Computed values

formula, symmetry, case, theory, theoretical Eg (direct) [eV], lab value
demicheleite-(Br) (BiSBr), -, uniaxial strain ∥ [001]: +2.4%, PBE+D3(BJ), 1.968, "BiSBr (Pnma): smallest direct gap = 2.03 eV (film, photothermal deflection spectroscopy)"
lanthanum yttrium oxide (LaYO3), #156, -, rev-vdW-DF2, 4.364, -
Al2TeSe, -, free-standing 2D crystal, GLLB-SC, 3.392, -
In2ClBr, #123, -, PBEsol, 1.020, -